DFT results

crystal	symmetry	system	experiment	theory	remark	cell volume per atom [Å^3/atom]
AuKO₆Se	#149	4 GPa	-	PBEsol+D3	-	14
Cl₆CuInRb₂	#225	-	-	PBEsol	-	25
S₃SeSnZr	#156	-	-	PET-OMat-S+D3(BJ) (machine-learned potential)	-	23
PbSn4S5	I4/mmm	-	-	PBE	-	26
YAlO3	R-3	at 8 GPa	YAlO3 (P63/mmc) at ambient pressure: volume 12.34 Å³/atom (diffraction)	PET-OMat-S (machine-learned potential)	-	11
Li6S2HI	C2	-3% biaxial strain in the (001) plane	-	MACE-MPA-0 (machine-learned potential)	-	18
CrN₂W	#25	-	-	r2SCAN	doubtful	9
CaCu5-type LaNi5	P6/mmm	-	volume 14.42 Å³/atom (diffraction)	PET-OMat-S (machine-learned potential)	-	14